First-principles data

Crystal	Symmetry	System	Theory	Remark	Result	experimental value
SnMgSiGeN₄	Cm	+1% biaxial strain parallel to (001)	DFT-PBEsol	-	calculated minimum direct band gap 1.615 eV	-
GeScSb3S7	P3m1	-2% uniaxial strain along [0001]	DFT-PBEsol	doubtful: it includes the strain energy of another functional's geometry	strain-induced change in total energy -1.548 meV atom⁻¹	-
Si₃H	P3̄m1	-2% biaxial strain parallel to (0001)	rev-vdW-DF2	without LO-TO splitting	ω_max(Γ) 2114 cm-1	-
AgScP2O7	I-4m2	at 2.5 GPa	PW91	-	calculated bandgap energy 0.00 eV	-
MoP	P-6m2	-2% biaxial strain in the (0001) plane	LAK	-	density of electronic states g(E) within roughly 0.2 eV on either side of the Fermi level 0.329 states/eV per atom; average v_F 6.969 10⁵ m/s	-
potassium metaplumbate	Cmcm	-	AM05	doubtful	m_h* (harmonic average over directions) 2.231 m₀	-
berndtite (stannic sulfide)	P3̄m1	-	GW (G0W0@PBE)	-	calculated bandgap energy 2.07 eV	band gap 2.25 eV (2H polytype, hexagonal layered, single crystal, 300 K, FTIR optical absorption)
common salt	-	pressurized to 3 GPa	GW (G0W0@PBE)	-	calculated bandgap energy 8.48 eV	NaCl (rock-salt, Fm-3m) at ambient pressure: band gap 8.5 eV (approximate)
ordered PbS₀.₅Se₀.₅	P4̄m2	-	AM05	-	electron effective mass m* 0.52 m₀	-
ordered Mg₀.₅Zn₀.₅S₀.₅Se₀.₅	P3m1	-	CHGNet 0.3.0+D3(BJ) (machine-learned potential)	-	atomic volume 22.6 A^3/atom	-
Cd₂HfSnO₆	I4/m	-	SevenNet-0 (machine-learned potential)	-	E_f -1.93 eV per atom	-
Ta₃VO₁₀	Pm	-	DFT-PBEsol	-	m_h* (harmonic average over directions) 2.938 m₀	-
Ruddlesden-Popper distrontium titanate	I4/mmm	+1.5% biaxial strain parallel to (100)	PET-MAD-S 1.6+D3(BJ) (machine-learned potential)	-	strain-induced change in total energy 5.361 meV atom⁻¹; mean in-plane stress (negative in compression) 4.144 GPa	-
CoNi4Si10	I4/mmm	-2% uniaxial strain along [100]	SevenNet-l3i5 (machine-learned potential)	-	strain-induced change in total energy 1.121 meV atom⁻¹; uniaxial stress σ (positive in tension) -1.312 GPa	-
orthorhombic silicon(IV) selenide	-	-	DFT (LDA)	-	calculated bandgap energy 1.50 eV	SiSe2 (phase not stated): band gap 2.4 eV
WSSe	-	ultrathin sheet, uniaxial ε = -0.75% along the shortest lattice translation	PET-OMat-S (machine-learned potential)	-	strain-induced change in total energy 0.627 meV atom⁻¹; 2D uniaxial stress σ (positive in tension) -0.898 N/m	-
rutile germanium oxide	-	-	WC	-	calculated minimum direct band gap 1.133 eV	band gap 4.68 eV (rutile)
LaMnAu2	P4/mmm	+2% biaxial strain in the (001) plane	DFT-PBEsol	-	a-axis lattice constant 3.399 Å; lattice constant c 7.073 Å; theoretical density 11.95 g/cc; mean nearest-neighbour distance 2.893 Å; minimum first-shell coordination distance d_min of Mn 2.788 Å; longest Mn bond length in the first coordination shell 2.788 Å	-
Au₂PbPSb	Amm2	uniaxial [010] strain of +1.2%	PET-OMAD-S (machine-learned potential)	-	strain-induced change in total energy 0.687 meV atom⁻¹; uniaxial stress σ (positive in tension) 0.709 GPa	-
InGaAsSb	P3m1	-0.8% biaxial strain in the (10-10) plane	DFT (LDA)	-	density of electronic states g(E) within roughly 0.2 eV on either side of the Fermi level 0.103 states/eV per atom; strain-induced change in total energy 1.331 meV atom⁻¹; mean in-plane stress (negative in compression) -0.848 GPa	-
NbWO4	Cmmm	-0.8% uniaxial strain along [100]	DFT-r2SCAN	doubtful: the average over energy may be far from the value at the Fermi level itself, and can even change the other way	density of electronic states g(E) within roughly 0.2 eV on either side of the Fermi level 0.479 states/eV per atom	-
TiPtS₄	P2/m	lattice parameters set to ZrPtS₄ values	DFT-HSE06	-	calculated minimum direct band gap 1.232 eV	-
Y₂PF₃	Cmmm	pressurized to 6 GPa	DFT-PBEsol	without LO-TO splitting	ω_max(Γ) 574 cm-1	-
Ni2Cu5	C2/m	+3.6% biaxial strain in the (001) plane	DFT-PBEsol	-	atomic volume 11.3 A^3/atom	-